{"compound": "In2HfWO7", "space_group": "No. 8", "method": "PET-OMat-S (machine-learned potential)", "volume per atom [Å^3/atom]": 15.6}
{"compound": "TiSiC2", "space_group": "P63mc", "method": "GGA-PBE", "directionally averaged hole effective mass (harmonic mean) [m₀]": 0.690}
{"compound": "manganese aluminum boride MAB phase", "space_group": "No. 65", "method": "GGA-PBEsol", "net magnetization [μB per atom]": 0.15}
{"compound": "GaAl2P3", "space_group": "No. 156", "method": "PBE+D3(BJ)", "G_Hill [GPa]": 50.13, "VRH-averaged elastic modulus E [GPa]": 125.9, "elastic constant C11 [GPa]": 162.8, "elastic constant C12 [GPa]": 51.91, "elastic constant C13 [GPa]": 43.63}
{"compound": "ordered Ge0.25Si0.75", "space_group": "No. 63", "method": "r²SCAN", "a-axis lattice constant [Å]": 7.766, "b-axis length [Å]": 10.97, "lattice parameter c [Å]": 3.884, "volumetric mass density [g/cm^3]": 3.148, "average nearest-neighbor distance ⟨dNN⟩ [Å]": 2.361, "minimum distance from Ge to its nearest neighbors [Å]": 2.394}
{"compound": "Sn2GeGa5", "space_group": "P3m1", "method": "GGA-PBEsol", "theoretical bandgap energy [eV]": 0.00}
{"compound": "BaPd2CTe", "space_group": "P4mm", "system": "on the lattice of BaPd2CSe", "method": "GGA-PBEsol", "theoretical bandgap energy [eV]": 0.00}
{"compound": "ordered Ge0.1Si0.9", "space_group": "No. 82", "system": "in the unit cell of SnSi9", "method": "GLLB-SC", "theoretical bandgap energy [eV]": 1.11}
{"compound": "BaHfSbBi", "space_group": "No. 160", "method": "WC", "theoretical bandgap energy [eV]": 0.00}
{"compound": "orthorhombic NiGe", "space_group": "Pnma", "method": "GGA-PBEsol", "ΔEf [eV/atom]": -0.38}
{"compound": "Al3As2Sb", "space_group": "P3m1", "system": "+0.5% biaxial strain in the (0001) plane", "method": "PBE0@PBE", "theoretical bandgap energy [eV]": 1.68}
{"compound": "Ruddlesden-Popper Sr2SnO4", "space_group": "I4/mmm", "system": "-2% biaxial strain in the (100) plane", "experiment": "unstrained Sr2SnO4 (Cmce): optical gap 4.6 eV (roughly, at an unstated temperature, by optical absorption)", "method": "B3LYP", "theoretical direct band gap [eV]": 5.580}
{"compound": "LuRu3C", "space_group": "No. 221", "method": "LDA", "density of states N(E) averaged over approximately EF ± 0.2 eV [states/eV per atom]": 0.701}
{"compound": "CdZnSSe", "space_group": "No. 25", "system": "at 0.5 gigapascals", "method": "LDA (VWN)", "effective mass of electrons [m₀]": 0.09}
{"compound": "SnGe3Si2N8", "space_group": "Pm", "system": "-0.5% uniaxial strain along [100]", "method": "GGA-PBEsol", "remark": "doubtful", "directionally averaged hole effective mass (harmonic mean) [m₀]": 1.591}
{"compound": "PdRuCo8", "space_group": "No. 10", "method": "rev-vdW-DF2", "net magnetization [μB per atom]": 1.31}
{"compound": "VTaO4", "space_group": "No. 65", "system": "(100)-plane biaxial strain: -1%", "method": "GGA-PBE", "theoretical bandgap energy [eV]": 0.00}
{"compound": "TaTe2 (tantalum ditelluride)", "system": "2D sheet, strained +1.5% along both in-plane axes", "method": "r²SCAN", "remark": "without LO-TO splitting", "highest Γ-point phonon frequency [cm^-1]": 200}
{"compound": "α-FeSO4", "space_group": "Cmcm", "system": "+2.4% uniaxial strain along [100], other dimensions held", "method": "HSE03", "theoretical bandgap energy [eV]": 3.51}
{"compound": "Al2BP3", "space_group": "C222", "method": "GGA-PBEsol", "theoretical bandgap energy [eV]": 0.90}
{"compound": "In2Ga2SSe3", "space_group": "No. 156", "system": "(0001)-plane biaxial strain: +4.5%", "method": "PBE+D3(BJ)", "wavenumber of the lowest-lying optical phonon at the Brillouin zone centre (negative if imaginary) [cm^-1]": 19.71}
{"compound": "HfGeO4 (hafnium germanate)", "space_group": "No. 7", "method": "GGA-PBE", "effective mass of electrons [m₀]": 0.53}
{"compound": "ScSbTe3", "system": "2D sheet", "method": "AM05", "remark": "doubtful", "ionization energy [eV]": 4.40}
{"compound": "CuLaC2O6", "space_group": "No. 148", "method": "GGA-PBEsol", "remark": "doubtful", "directionally averaged hole effective mass (harmonic mean) [m₀]": 4.292}